Simulation summary

- tin technetium fluoride SnTc2F8 in C2/m: r2SCAN+rVV10 maximum spin moment within an atomic sphere 0.93 μB
- Hf3CoRh2 intermetallic in P4/mmm: DFT-r2SCAN maximum spin moment within an atomic sphere 1.62 μB
- HfTi6Sn4 in R-3m: DFT-r2SCAN maximum spin moment within an atomic sphere 0.70 μB
- Y2MnAuC in P4/mmm: DFT-r2SCAN maximum spin moment within an atomic sphere 3.02 μB
- rubidium protactinium plutonium sulfide Rb2PaPu2S6 in C2/m: r2SCAN+rVV10 maximum spin moment within an atomic sphere 4.73 μB
- Ni2IrPt in P4/mmm: DFT-r2SCAN maximum spin moment within an atomic sphere 0.81 μB
- NbMnP in Pnma: DFT-r2SCAN maximum spin moment within an atomic sphere 2.48 μB, average spin splitting within 1 eV below the valence band maximum 0.088 eV, average spin splitting in the lowest 1 eV of unoccupied states 0.067 eV, maximal spin polarization P of the charge current 11 %; vs experiment: ordered moment = 1.2 μB (for Mn)
- nickel titanium oxide NiTi2O5 in Cmcm: r2SCAN+U maximum spin moment within an atomic sphere 1.68 μB
- Ti4Nb2Mn intermetallic in C2/m: DFT-r2SCAN maximum spin moment within an atomic sphere 0.42 μB
- NaZnCo2F8 in Cmmm: r2SCAN+U maximum spin moment within an atomic sphere 2.90 μB
- lithium copper bromide Li2CuBr4 in C2/m: r2SCAN+U maximum spin moment within an atomic sphere 0.49 μB
- cesium neptunium titanium telluride CsNpTiTe5 in Pmma: r2SCAN+rVV10 maximum spin moment within an atomic sphere 3.68 μB
- Mn3PdPt12 in P4/mmm: DFT-r2SCAN maximum spin moment within an atomic sphere 4.10 μB
- NbCoPd intermetallic in Cmcm: DFT-r2SCAN maximum spin moment within an atomic sphere 1.43 μB
- NiO4Se in Cmcm: r2SCAN+U maximum spin moment within an atomic sphere 1.72 μB, average spin splitting within 1 eV below the valence band maximum 0.022 eV, average spin splitting in the lowest 1 eV of unoccupied states 0.031 eV, E(best non-AM order) − E(best AM order) 1.9 meV per magnetic atom
- CFeNa2O7P in P21/m: r2SCAN+U maximum spin moment within an atomic sphere 4.00 μB